First-principles data

| Compound | Space group | System | Method | Remark | Result | lab value |
|---|---|---|---|---|---|---|
| TaPt2SSe5 | P3m1 | - | LDA | - | mean atomic volume 19.8 Å^3/atom | - |
| Na2SiN2 | C2/m | - | GGA-PBEsol | - | mean atomic volume 15.4 Å^3/atom | - |
| VTe | Cmcm | -2% biaxial strain in the (001) plane | PBEsol+DMFT | - | maximum dynamically screened moment of a d shell in the paramagnetic state 2.781 μB; max. d-shell μ_inst 3.022 μB | - |
| CdSe | P6_3/mmc | - | r²SCAN+rVV10 | - | modulus of rigidity (Hill average) 14.28 GPa; VRH Young's modulus 39.52 GPa; Poisson's ratio νH in the Hill approximation 0.383 | CdSe (P63mc): shear modulus = 15.3 GPa, Young's modulus = 41 GPa (polycrystal, 298 K), Poisson's ratio = 0.37 |
| CsRb2TcO4 | I-42m | - | MACE-MPA-0 (machine-learned potential) | - | min. optical phonon freq. at Γ (imag. as negative) 39.04 cm-1 | - |
| La8Sb3As2S3 | C2/m | ε_[001] = +0.5%, uniaxial | r²SCAN | - | longest La–neighbour distance in the first coordination sphere 3.196 Å; average transverse strain -0.141 % | - |
| K2PdSe2 | Cmc21 | - | LDA | doubtful: it includes the strain energy of another functional's geometry | ΔHf -0.95 eV/atom | - |
| Mg2Sc2Cu | I4/mmm | - | r²SCAN | - | mean atomic volume 20.7 Å^3/atom | - |
| Fe3In4 | C2/m | 12 GPa | GGA-PBEsol | - | mean atomic volume 16.1 Å^3/atom | - |
| spinel CdCr2S4 | - | - | r²SCAN | - | highest spin magnetic moment among all atomic sites 3.040 μB | ordered moment = 3 μB (normal cubic spinel, single crystal, for Cr, 2 K, SQUID magnetometry) |
| LuLiSn2 | P4/nmm | - | GGA-PBEsol | - | mean atomic volume 22.0 Å^3/atom | - |
| YCuO3 | R-3c | biaxial ε∥ = -0.8%, (0001) plane | SevenNet-l3i5 (machine-learned potential) | - | strain energy Es 1.337 meV/atom; average in-plane stress (tensile positive) -2.454 GPa | - |
| Sr2NiPdTe4 | C2/m | - | GGA-PBEsol | - | mean atomic volume 29.2 Å^3/atom | - |
| Co3AsO8 | R-3m | - | r²SCAN | - | ΔHf -1.16 eV/atom | - |
| Fe5Pt4Ni | P4/mmm | ε_[001] = +1.5%, uniaxial | GGA-PBEsol | - | magnetization M 1.61 μB/atom | - |
| SrBi2S4 | Cmcm | - | rev-vdW-DF2 | - | mean atomic volume 26.2 Å^3/atom | - |
| LaLu2NbO7 | Cmcm | - | r²SCANh | - | calculated electronic band gap 4.14 eV | - |
| CoIrAl2 | I4/mmm | in the CoNiAl2 lattice | GGA-PBEsol | - | electronic density of states near the Fermi level (within about 0.2 eV) 0.376 states/eV per atom | - |
| Fe7Pd | I4/mmm | - | r²SCAN | - | electronic density of states near the Fermi level (within about 0.2 eV) 0.423 states/eV per atom; spin polarisation near the Fermi level -39.32 %; modulus of rigidity (Hill average) 72.53 GPa; VRH Young's modulus 192.0 GPa; second-order elastic constant C11 285.8 GPa; second-order elastic constant C12 101.5 GPa | - |
| Li6PO5I | F-43m | - | RPA@r²SCAN | - | ΔHf -2.30 eV/atom | - |
| Ba4Mg4AsP3O2 | Amm2 | (010) biaxial strain, ε∥ = -4.5%, ε⊥ = 0 | HSE06 | - | calculated direct gap Eg,dir 0.620 eV; average in-plane stress (tensile positive) -7.534 GPa | - |
| Fe2Rh3Pt2Ni | Amm2 | - | PET-OMat-S (machine-learned potential) | - | min. optical phonon freq. at Γ (imag. as negative) 88.47 cm-1 | - |
| RuSi | P4/nmm | - | GGA-PBEsol | - | second-order elastic constant C13 149.1 GPa; second-order elastic constant C33 357.1 GPa; second-order elastic constant C44 90.79 GPa; Poisson's ratio νH in the Hill approximation 0.343 | - |
| Pt2In | Fm-3m | 15 GPa | PET-MAD-S 1.6 (machine-learned potential) | - | mean atomic volume 17.8 Å^3/atom | - |
| Er2Pt2In | P4/mbm | - | SevenNet-0 (machine-learned potential) | - | ΔHf -1.14 eV/atom | - |
| Ni4TiSi3 | Cmm2 | - | r²SCAN | - | bulk modulus B 183 GPa | - |
| Mg3Cd2Zn3O8 | Cm | - | WC | - | electron effective mass m* 0.20 mₑ | - |
| Pb2ZnGe2O7 | P-42_1m | - | r²SCAN | doubtful | mh* (harmonic average over directions) 3.022 mₑ | - |
| Ni3Au3Sn2 | Pm | biaxial ε∥ = +0.8%, (001) plane | GGA-PBEsol | - | mean atomic volume 15.4 Å^3/atom | - |
| In2Y2B3N7 | Imm2 | - | PET-OMat-S (machine-learned potential) | - | ΔHf -0.26 eV/atom | - |
| V5In4 | I4/mmm | - | r²SCAN | - | mean atomic volume 17.0 Å^3/atom | - |
| cubic perovskite CsMnCl3 | - | biaxial ε∥ = -3%, (001) plane | HLE17 | - | highest spin magnetic moment among all atomic sites 4.555 μB | - |